Within WC, Mg6S5Se (P3m1) is found to have a calculated minimum direct band gap of 2.631 eV.
Within PBE, In2SiO5 (Pnma) is found to have an electron band mass of 0.30 m₀.
Within PBE+D3, α-N4Si3 is found to have a calculated bandgap energy of 4.58 eV. As measured, it has an optical gap of 5.6 eV (powder, diffuse reflectance edge).
Within PBEsol, defect chalcopyrite CdGa2Se4 (I-4) (+4.5% biaxial strain in the (001) plane) is found to have a volume per atom of 26.1 Å³ per atom. Measurements on unstrained CdGa2Se4 (I-4) find a volume of 25.28 Å³/atom (diffraction).
Zr5Te2Se2 (C2/m) (+2% biaxial strain in the (100) plane, other dimensions held) was studied in LDA, where its mean density of states in a window of roughly ±0.2 eV centred on EF equals 0.594 states/eV per atom, its strain energy per atom equals 9.239 meV/atom and its mean in-plane normal stress in the tension-positive convention equals 3.222 GPa.
simple cubic Si was studied in MS2 (remark: doubtful), where its avg. Fermi velocity vF equals 13.13 10⁵ m/s.
InGaN2 (P3m1) (+1.5% biaxial strain in the (11-20) plane) was studied in PET-OMAD-S (machine-learned potential), where its volume per atom equals 13.7 Å³ per atom.
NiS (Fm-3m) was studied in RPBE (remark: doubtful: it includes the strain energy of another functional's geometry), where its formation enthalpy equals -0.12 eV atom⁻¹. When NiS (millerite, R3m) is measured, the formation enthalpy is -82 kJ/mol (298.15 K).
Within rSCAN, C2N3Nb5 (R-3m) is found to have a mean density of states in a window of roughly ±0.2 eV centred on EF of 0.416 states/eV per atom.
Within PBE, alpha-Sn (remark: doubtful) is found to have a density of 5.355 g/cm³. Measurements on it find a density of 5.76 g/cm³ (grey, 298 K).
Within PBEsol, wurtzite AlN (P63mc) (+1.6% biaxial strain in the (11-20) plane) (remark: without LO-TO splitting) is found to have a top zone-centre optical mode of 695 1/cm. In the lab, AlN (F-43m) shows a highest zone-centre phonon of 646 cm⁻¹ (film, infrared spectroscopic ellipsometry).
Within PBE+D3(BJ), AsO5V (Pmn21) (-2.25% biaxial strain in the (001) plane) is found to have a longest O bond length in the first coordination shell of 2.047 Å and a strain along the (001) plane normal of 2.148 %.